Calculated properties

| Crystal | Symmetry | Functional | Atomic volume [Å3/atom] | measured |
|---|---|---|---|---|
| monoclinic TbHP<sub>4</sub>O<sub>12</sub> | P2<sub>1</sub>/c | DFT-r2SCAN | 13 | volume 12.79 Å³/atom (293 K, diffraction) |